Calculated properties

When ZrHfSSe3 (P3m1) is calculated with PBE+D3(BJ), the bulk modulus is 37 GPa. We ran EAM (force field) on FeCo3 (Pm-3m) (on the lattice of Pt3Fe) and found that its bulk modulus is 78 GPa. We ran DFT (PBEsol) on YB6 (Pm-3m) and found that its bulk modulus is 178 GPa. Experimentally, it has a bulk modulus of 165.9 GPa (cubic CaB6-type, 300 K, synchrotron X-ray diffraction in diamond anvil cell). When Cu2GaScO4 (P-3m1) (on the lattice of Cu2GaAlO4) is calculated with MACE-MPA-0 (machine-learned potential), the bulk modulus is 222 GPa. We ran PET-OMat-S (machine-learned potential) on ScVAlC (P-6m2) and found that its bulk modulus is 111 GPa. We ran PET-OMAD-S+D3(BJ) (machine-learned potential) on Bi2SbTe3 (P3m1) and found that its bulk modulus is 46 GPa. We ran CHGNet 0.3.0 (machine-learned potential) on FeMnIn2O6 (P-6m2) and found that its bulk modulus is 138 GPa. We ran MACE-MPA-0 (machine-learned potential) on CrWTaN3 (P3m1) and found that its bulk modulus is 287 GPa.